DFT results

LiAuC2 (space group P-6m2) was studied in GGA-PBEsol (remark: doubtful), where its mean atomic volume equals 15.8 Å³/atom.
Within PET-MAD-S 1.6+D3(BJ) (machine-learned potential), PbBiO2Cl (space group Cmcm) is found to have a mean atomic volume of 19.3 Å³/atom. When it is measured, the volume is 19.49 Å³/atom (diffraction).
V3Nb2Cr2 (space group C2/m) was studied in r²SCAN, where its mean atomic volume equals 14.1 Å³/atom.
Ga4SbP3 (space group P63mc) was studied in PET-OMat-S (machine-learned potential), where its mean atomic volume equals 22.9 Å³/atom.
Within PET-OMat-S (machine-learned potential), CoPS (space group P21/c) is found to have a mean atomic volume of 13.6 Å³/atom.
Within GGA-PBEsol, Sr4O2TeSe (space group Amm2) is found to have a mean atomic volume of 26.3 Å³/atom.
Within MACE-MPA-0 (machine-learned potential), BaCoF6 (space group R-3m) is found to have a mean atomic volume of 15.2 Å³/atom.
ScSe2 (space group C2/m) was studied in r2SCAN+rVV10, where its mean atomic volume equals 23.9 Å³/atom.
Within rVV10, Pt2PdTeSe5 (space group Cm) is found to have a mean atomic volume of 22.4 Å³/atom.
AlSb (space group P42/mnm) was studied in PET-OMat-S (machine-learned potential), where its mean atomic volume equals 31.9 Å³/atom. Measurements on AlSb (F-43m) find a volume of 28.86 Å³/atom (diffraction).
Within r²SCAN, Cu2SnS3 (space group Imm2) is found to have a mean atomic volume of 20.0 Å³/atom. Measurements on Cu2SnS3 (Cc) find a volume of 20.06 Å³/atom (293 K, diffraction).
Within r²SCAN, LaMoO4 (space group I41/amd) is found to have a mean atomic volume of 16.2 Å³/atom.
Within r²SCAN, ScTaN2 (space group P63/mmc) is found to have a mean atomic volume of 10.8 Å³/atom.
Zr2CrTi3 (space group P63/mmc) was studied in GGA-PBEsol, where its mean atomic volume equals 17.4 Å³/atom.
FePt2Ni8 (space group C2/m) was studied in GGA-PBEsol, where its mean atomic volume equals 11.4 Å³/atom.
Within MACE-MPA-0 (machine-learned potential), Ti3Ru4Al (space group Pmmm) is found to have a mean atomic volume of 14.3 Å³/atom.